Calculated properties

In the lab, PtSi (Pnma) shows a volume of 14.79 Å³/atom (diffraction). At the DFT (r2SCAN) level, orthorhombic PtSi in Pnma shows a cell volume per atom of 15.1 Å3/atom.
Measurements on Sb2O3 (Fd-3m) find a volume of 17.10 Å³/atom (diffraction). At the r²SCAN+D3(BJ) level, senarmontite (Sb2O3) shows a cell volume per atom of 16.9 Å3/atom.